DFT results

Compound  Space group  Case  Functional  Remark  Result  measured
Ga3Ti4V (100)  I4/mcm  slab thickness = 10.0 Å  PBEsol  -  workfunction 4.00 eV  -
γ-O2Te (100)  P212121  slab thickness = 4.3 Å  HSE06  -  surface energy per unit area 0.11 J/m²  -
CaGePRh2  I4mm  In_Ge, doped with 20% indium  PBEsol  -  density of states within about 0.4 eV of the Fermi energy 0.458 states/eV per atom  -
Se10Ta4W  -  Sb_Ta (site 4 of 4) in a sheet, 1-in-8 replacement  rMS-RPBEl  -  density of states within about 0.4 eV of the Fermi energy 0.423 states/eV per atom  -
C2MgSSc4 (11-20)  P-6m2  slab thickness = 5.0 Å  PBEsol  -  surface energy per unit area 1.68 J/m²  -
LaNiAu2  Cmcm  -  HISS  -  density of states within about 0.2 eV of the Fermi energy 0.370 states/eV per atom  -
Pd2Sc3Zn3  P-62m  neutral Pd_i, supercell of 24 atoms  r2SCAN  -  density of states within about 0.4 eV of the Fermi energy 0.642 states/eV per atom  -
cubic antiperovskite BiNSr3  -  -  SCAN  -  theoretical VBM–CBM gap 0.44 eV  band gap = 0.89 eV (powder, diffuse reflectance)
F6MoV  R-3  -  LDA+U  -  maximum local spin moment 2.255 Bohr magnetons  -
Ba2CuO4  I4/mmm  Au substituting for Cu, 1 in 5  r²SCAN+rVV10  doubtful: it includes the strain energy of another functional's geometry  energy of substitution 0.51 eV  -
InPd6Sb  P-6m2  neutral N_i, supercell of 24 atoms  OFR2  -  density of states within about 0.4 eV of the Fermi energy 0.441 states/eV per atom  -
MgHf4InN2  P-6m2  neutral N vacancy, 32-atom cell, from the pure elements  r2SCAN  doubtful  formation energy 4.39 eV  -
NbO  Pm-3m  Mg_Nb, 1-in-12 replacement  LDA  doubtful: it includes the strain energy of another functional's geometry  energy of substitution 0.36 eV  -
Ni2Mn3O8  C2/m  Fe substituting for Ni, 1 in 8  HISS  doubtful  theoretical largest energy gap near the Fermi level 2.332 eV  -
AlGaPt2Sr  I-4m2  Pd_Pt, 1-in-10 replacement  PET-OMat-S (machine-learned potential)  -  energy of substitution 0.52 eV  -
alpha′-Ag3In  Pm-3m  -  r²SCAN+rVV10  doubtful  density of states within about 0.4 eV of the Fermi energy 0.302 states/eV per atom  -